formula; space group; system; theory; remark; result; expt.
hexagonal diamond silicon; -; +2.4% uniaxial strain along [0001]; rSCAN; -; calculated lowest direct bandgap 1.579 eV; unstrained Si (Fd-3m): smallest direct gap 3.3 eV (298 K)
bismuth indate; R-3; -; HSE06@PBE; -; calculated lowest direct bandgap 2.747 eV; -
Heusler Ag2InLi; -; +1% uniaxial strain along [111]; CHGNet 0.3.0 (machine-learned potential); -; mean atomic volume 18.4 Å3/atom; unstrained Ag2InLi (Fm-3m): volume 17.72 Å³/atom (diffraction)
GeP4SiZn2; Pc; -; MS2; -; hole conductivity effective mass (directional harmonic mean) 0.353 m_0; -
AuCl2Li; Amm2; -; DFT-PBEsol; -; "electronic density of states near the Fermi level (within about 0.2 eV) 0.162 states/eV per atom; mean Fermi velocity ⟨vF⟩ 5.650 10⁵ m/s"; -
NbAg; R-3m; -; DFT-PBEsol; -; mean atomic volume 17.1 Å3/atom; -
La2O7Pt2; Fd-3m; -; DFT-PBEsol; -; hole conductivity effective mass (directional harmonic mean) 1.546 m_0; -
Cd2Sb2Sr; P-3m1; +2.25% biaxial strain in the (10-10) plane; DFT-PBE; -; "electronic density of states near the Fermi level (within about 0.2 eV) 0.026 states/eV per atom; strain energy Es 6.084 meV/atom; average in-plane stress (σxx + σyy)/2 (tensile > 0) 1.466 GPa"; -
CaSr3; Pm-3m; -; DFT-r2SCAN; -; mean atomic volume 53.1 Å3/atom; -
AsP2Sb; P1; +2.25% shear strain between [010] and [100]; MACE-MPA-0+D3(BJ) (machine-learned potential); -; minimum optical phonon frequency ω_min at the Γ point (imaginary modes negative) 78.02 cm^-1; -
Cu2LiNaO4; P-1; +0.5% biaxial strain in the (010) plane; DFT-PBE; -; "d_max from Li to its first coordination shell 2.425 angstrom; out-of-plane strain normal to (010) -0.360 %"; -
GaIn3Se2Te2; F222; -2% uniaxial strain along [001]; DFT-r2SCAN; -; calculated lowest direct bandgap 0.311 eV; -
GeHfO8SnZr; I-4; -; MACE-MPA-0 (machine-learned potential); -; "elastic stiffness c11 295.9 GPa; elastic stiffness c12 227.3 GPa; elastic stiffness c13 120.3 GPa; elastic stiffness c33 288.0 GPa; elastic stiffness c44 21.15 GPa"; -
InSbSe2Te; -; two-dimensional crystal; MACE-MPA-0 (machine-learned potential); -; heat of formation -0.31 eV/atom; -
In2SSe; P-6m2; -; SevenNet-0+D3(BJ) (machine-learned potential); -; mean atomic volume 27.7 Å3/atom; -
FPTa; P3m1; +1% uniaxial strain along [1-100]; PBE+D3(BJ); -; "unit-cell edge length a 3.260 angstrom; c lattice constant 5.426 angstrom; D_calc 7.722 g/cm^3; average nearest-neighbour interatomic distance 2.328 angstrom; minimum first-shell distance around P 2.434 angstrom; d_max from P to its first coordination shell 2.435 angstrom"; -
BaHfMgO6Zr; I-4; -; MACE-MPA-0 (machine-learned potential); -; heat of formation -3.20 eV/atom; -
MoN2Ti; Pmm2; +2% biaxial strain in the (100) plane; DFT-PBE; doubtful; electronic density of states near the Fermi level (within about 0.2 eV) 0.098 states/eV per atom; -
GeO4Ti; Cmmm; -; DFT-PBE; doubtful; "minimum optical phonon frequency ω_min at the Γ point (imaginary modes negative) 66.49 cm^-1; mean clamped-ion dielectric constant 6.029; polarization-averaged long-wavelength refractive index 2.455"; -
LiO2Ti; R3m; -; LAK; -; "electronic density of states near the Fermi level (within about 0.2 eV) 0.398 states/eV per atom; mean Fermi velocity ⟨vF⟩ 3.809 10⁵ m/s"; -
CaCdF4; R-3m; +2.25% biaxial strain in the (10-10) plane; DFT-PBE; -; electron effective mass m* 0.57 m_0; -
S3Se5W3Zr; P3m1; -; DFT (LDA); -; electronic density of states near the Fermi level (within about 0.4 eV) 0.188 states/eV per atom; -
ScCu2AlO4; P312; -; SevenNet-0 (machine-learned potential); -; K0 138 GPa; -
AsGa2P; P3m1; +4.5% shear strain between [11-20] and [1-100]; GFN1-xTB (tight binding); without LO-TO splitting; highest optical phonon frequency at Γ 301 cm^-1; -
GaN4NbSr2; P4mm; -; DFT-PBE; -; calculated lowest direct bandgap 0.601 eV; -
Bi6NaY; P4/mmm; +0.75% uniaxial strain along [001]; DFT (LDA); -; mean atomic volume 28.5 Å3/atom; -
Ag3P7Sn; P21/m; -; DFT-r2SCAN; -; "unit-cell edge length a 6.378 angstrom; unit cell dimension b 11.13 angstrom; c lattice constant 6.531 angstrom; D_calc 4.971 g/cm^3; average nearest-neighbour interatomic distance 2.310 angstrom; lattice parameter β (conventional cell) 108.3 deg"; a = 6.36, b = 11.071, c = 6.518 Å (diffraction structure determination, on the paper's own axes)
NaCl-type yttrium antimonide; -; on the lattice of YBi; DFT-PBEsol; -; K0 51 GPa; unstrained YSb (NaCl type, Fm-3m): bulk modulus 66 GPa
MgSnCSe; R3m; -2.4% uniaxial strain along [11-20]; DFT-PBEsol; without LO-TO splitting; highest optical phonon frequency at Γ 636 cm^-1; -
Hf2S2SeTe; Pm; -1.5% uniaxial strain along [010]; PBE+D3(BJ); -; "unit-cell edge length a 6.273 angstrom; unit cell dimension b 3.519 angstrom; c lattice constant 13.02 angstrom; D_calc 7.256 g/cm^3; average nearest-neighbour interatomic distance 2.596 angstrom; minimum first-shell distance around Te 2.837 angstrom"; -
La2Li2O10Si3; I4/mmm; -; MACE-MPA-0 (machine-learned potential); without LO-TO splitting; highest optical phonon frequency at Γ 1047 cm^-1; -
ottemannite tin sesquisulfide; -; +2.25% shear strain between [010] and [001]; rev-vdW-DF2; doubtful; electron effective mass m* 0.79 m_0; -